r2SCAN+U run on Ni0.5Mg0.5TiO3 (space group R-3), random alloy finished: volume = 10.2 Å³ per atom
r2SCAN+rVV10 run on InP0.489Sb0.511 (space group F-43m), random alloy finished: volume = 29.8 Å³ per atom
r2SCAN+U run on V0.875Ti0.125O2 (space group Pmma, #51), randomly mixed alloy (remark: The cell didn't keep the structure that is given, since the atoms of one kind of site moved 0.17 Å together, so its values are those of a distorted form) finished: volume = 9.9 Å³ per atom
r²SCAN run on Ni0.254Pd0.746 (space group Fm-3m, #225), randomly mixed alloy finished: volume = 14.1 Å³ per atom
r2SCAN+rVV10 run on tin telluride (SnTe) (space group Pnma, #62) finished: volume = 32.2 Å³ per atom [observed: SnTe (Fm-3m): volume 31.55 Å³/atom (diffraction)]
r²SCAN run on Al0.875Mo0.125P (space group F-43m, #216), randomly mixed alloy finished: volume = 20.6 Å³ per atom
r2SCAN+U run on Ca0.5Sr0.5V4O9 (space group P4/n, #85), randomly mixed alloy finished: volume = 12.7 Å³ per atom
r²SCAN run on Sc3Se4 (scandium selenide) (space group Cmmm, #65) finished: volume = 22.8 Å³ per atom
r²SCAN run on Sr0.371Ba0.629O2 (space group I4/mmm, #139), randomly mixed alloy finished: volume = 15.8 Å³ per atom
r²SCAN run on CuW0.25Mo0.75O4 (space group P-1), random alloy finished: volume = 11.1 Å³ per atom
r2SCAN+rVV10 run on ZnIn2SeS3 (space group P2/m, #10) finished: volume = 23.8 Å³ per atom
r²SCAN run on β-pyrochlore RbOs2O6 finished: volume = 14.4 Å³ per atom [observed: volume 14.37 Å³/atom (300 K, diffraction)]
r²SCAN run on Zn0.938Pt0.062O (space group P63mc), random alloy (remark: The cell didn't keep the structure that is given, since its atoms moved up to 1.2 Å from their sites, so its values are those of a distorted form) finished: volume = 11.9 Å³ per atom
r2SCAN+rVV10 run on MoS1.879Te0.121 (space group R3m), random alloy finished: volume = 18.6 Å³ per atom
r²SCAN run on NiCo5S8 (nickel cobalt sulfide) (space group F-43m, #216) finished: volume = 14.7 Å³ per atom
r²SCAN run on Ba3NbAsO8 (space group R-3m, #166), randomly mixed alloy finished: volume = 16.6 Å³ per atom
r²SCAN run on Sc-Hf-Fe compound ScHf2Fe3 (space group P4/mmm, #123) finished: volume = 15.1 Å³ per atom
r²SCAN run on Zr5Pt0.75Sb2.25 (space group P63/mcm, #193), randomly mixed alloy finished: volume = 22.0 Å³ per atom
r²SCAN run on Ti2Al0.5In0.5C (space group P63/mmc, #194), randomly mixed alloy finished: volume = 14.4 Å³ per atom
r²SCAN run on Ba5Nb4O15 (barium niobium oxide) (space group P-3m1, #164) finished: volume = 14.4 Å³ per atom [observed: volume 14.28 Å³/atom (298 K, diffraction)]
r²SCAN run on Nb0.25Au0.75 (space group Im-3m), random alloy (remark: The cell didn't keep the structure that is given, since it was strained by 20%, so its values are those of a distorted form) finished: volume = 17.6 Å³ per atom
r2SCAN+rVV10 run on cadmium selenide (CdSe) (space group P63mc, #186) finished: volume = 28.4 Å³ per atom
r2SCAN+rVV10 run on V2Te (vanadium telluride) (space group P4/nmm, #129) finished: volume = 18.3 Å³ per atom
r²SCAN run on tetragonal lanthanum vanadate (space group I41/amd, #141) finished: volume = 15.2 Å³ per atom [observed: LaVO4 (P21/c): volume 13.91 Å³/atom (diffraction)]